optB88-vdW gives C5H13Cl3N2Cd [P21] a calculated smallest direct gap of 4.476 eV. r²SCAN+D3(BJ) gives C28H26N4S4 [P-1] (under 1.5 GPa pressure) a unit-cell edge length a of 5.130 Å, a unit-cell parameter b of 6.821 Å, a length of lattice vector c of 17.58 Å, a ρ of 1.595 g/cm^3, an average nearest-neighbour interatomic distance of 1.198 Å and a shortest S–neighbor distance in the first coordination shell of 1.724 Å. Experimentally, C28H26N4S4 (P-1) has a = 5.27, b = 7.28, c = 18.461 Å (single crystal, 133 K, single-crystal X-ray diffraction, on the paper's own axes). hybrid DFT (HSE06) gives B-type yttrium(III) oxide (+4.5% isotropic strain within the (010) plane) a calculated smallest direct gap of 5.553 eV. In the lab, unstrained Y2O3 (bixbyite, Ia-3) shows a band gap of 5.5 eV. DFT-PBEsol gives lanthanum nickel ruthenium germanide (LaNiRuGe2) [I-4m2] a mean atomic volume of 17.6 Å³/atom. DFT-PBEsol predicts that CsMg4PAs2 [P4/mmm] has a unit-cell edge length a of 4.414 Å, a length of lattice vector c of 10.55 Å, a ρ of 3.320 g/cm^3 and an average nearest-neighbour interatomic distance of 2.777 Å. DFT (r2SCAN) predicts that RhIn3 intermetallic [P42/mnm] (under 6 GPa pressure) has a unit-cell edge length a of 6.932 Å, a length of lattice vector c of 6.982 Å, a ρ of 8.857 g/cm^3, an average nearest-neighbour interatomic distance of 2.617 Å, a shortest In–neighbor distance in the first coordination shell of 2.613 Å and a first-shell In bond distance (max.) of 2.722 Å. In experiments on RhIn3 (P42/mnm) at ambient pressure, a = 6.983, c = 7.111 Å (single crystal, single-crystal XRD). DFT (r2SCAN) gives Ti2CrCN2 [Fmm2] a density of states within about 0.4 eV of the Fermi energy of 0.277 states/eV per atom and a largest local magnetic moment (spin contribution) of 2.291 μB. PBEsol+DMFT gives ruthenium boride (Ru2B3) [P63/mmc] (+2.25% shear, axes [11-20] and [0001]) a largest long-lived d-shell local moment in the paramagnetic state of 0.049 μB, a maximum equal-time d-shell moment of 1.512 μB and a m*/m_band of 1.122.